DFT results

crystal; symmetry; system; experimental value; theory; remark; result
SnCdSeTe; Pm; on the lattice of SnGeSeTe; -; r2SCAN; without LO-TO splitting; highest optical phonon frequency at Γ 135 1/cm
orthorhombic Sr2Ta2O7 (strontium pyrotantalate); Cmcm, #63; -; band gap = 4.6 eV; HSE06; -; calculated band-gap energy 4.46 eV
Ti3HfC2N2; Cmmm; on the lattice of Ti3NbC2N2; -; AM05; -; calculated band-gap energy 0.00 eV
tetragonal ordered Sr0.75Ca0.25Br2; I4/mmm, #139; +3% uniaxial strain along [001], other dimensions held; -; r2SCAN; -; calculated minimum vertical band gap 4.661 eV